Calculated properties

Measurements on unstrained GaP (F-43m) find a volume of 20.24 Å³/atom (diffraction). We ran GFN1-xTB (tight binding) on wurtzite GaP (space group P63mc) (+1.5% biaxial strain in the (0001) plane) and found that its cell volume per atom is 23.1 Å³ per atom. We ran SevenNet-0 (machine-learned potential) on Ru₂PtCuAl₂ (space group P4/mmm) and found that its cell volume per atom is 13.8 Å³ per atom. Experiment gives ThSi2 (α, I41/amd) a density of 7.96 g/cm³. When ThSi₂ (thorium disilicide) (space group Fm3̄m) is calculated with r2SCAN meta-GGA, the density ρ is 6.050 g/cm^3, the mean nearest-neighbor separation is 2.951 Å, the unit-cell edge length a is 6.814 Å and the smallest separation between any thorium atom and another atom is 2.951 Å. Measurements on Ni (Fm-3m) find a volume of 10.94 Å³/atom (diffraction). We ran optB86b-vdW on Ni (nickel) (space group Fm3̄m) and found that its cell volume per atom is 10.6 Å³ per atom. When unstrained SrO (NaCl type, Fm-3m) is measured, the band gap is 6.0 eV (approximate). We ran HSE06 hybrid DFT on SrO (strontium monoxide) (space group Fm3̄m) (lattice fixed to that of BaO) and found that its calculated Eg is 3.93 eV. We ran HSE06@PBE on CdSnO2 (space group P21/m) (at 6 GPa) and found that its calculated smallest direct gap is 1.288 eV. We ran DFT (PBEsol) on BaCaNI (space group Pmm2) (pressurized to 1 GPa) and found that its density of states N(E) averaged over approximately EF ± 0.2 eV is 0.108 states/eV per atom. When GeSe (Pnma) is measured, the volume is 22.57 Å³/atom (diffraction). When rock-salt GeSe (space group Fm-3m) is calculated with DFT (PBEsol), the cell volume per atom is 21.6 Å³ per atom.